First-principles data

Q: What does HSE06@PBE give for SiGe3O8 in Immm (+3% biaxial strain in the (001) plane)?
A: The calculated band gap is 3.33 eV.

Task: estimate the GFN1-xTB (tight binding) result for wurtzite InAs (under biaxial strain of +2% in the (0001) plane, other dimensions fixed) (remark: without LO-TO splitting).
Answer: ω<sub>max</sub>(Γ) 218 1/cm
Measurements on InAs (P63mc) find a highest zone-centre phonon of 217.2 cm⁻¹ (nanostructure, 78 K, Raman scattering).

Task: estimate the DFT-PBE result for In<sub>3</sub>P<sub>2</sub>As in Imm2 (uniaxially strained by +1.5% along [100]).
Answer: E<sub>strain</sub> 1.439 meV per atom and uniaxial tensile stress (negative in compression) 1.111 GPa

Q: What does DFT-PBEsol give for Na<sub>3</sub>Sb in Pmm2 (remark: doubtful)?
A: The N(E) within ~0.2 eV of E<sub>F</sub> is 0.218 states/eV per atom and the average Fermi velocity is 6.773 10⁵ m/s.

Q: What does DFT-PBE give for Fe<sub>4</sub>NbHf in F-43m?
A: The N(E) within ~0.2 eV of E<sub>F</sub> is 1.121 states/eV per atom, the spin polarisation in the vicinity of the Fermi level is -29.53 % and the largest on-site spin moment is 1.708 μB.

Task: estimate the PET-MAD-S 1.6 (machine-learned potential) result for InBPSb in P3m1.
Answer: average volume per atom 21.7 Å3/atom

Q: What does DFT-PBEsol give for GeSi<sub>3</sub>C<sub>3</sub>Sn in C2 ((001) plane strained biaxially by +1.5%)?
A: The E<sub>strain</sub> is 5.275 meV per atom and the ⟨σ<sub>∥</sub>⟩ (tension positive) is 4.136 GPa.

Q: What does DFT-PBE give for HfZr2CN2 in P3m1?
A: The average volume per atom is 12.3 Å3/atom.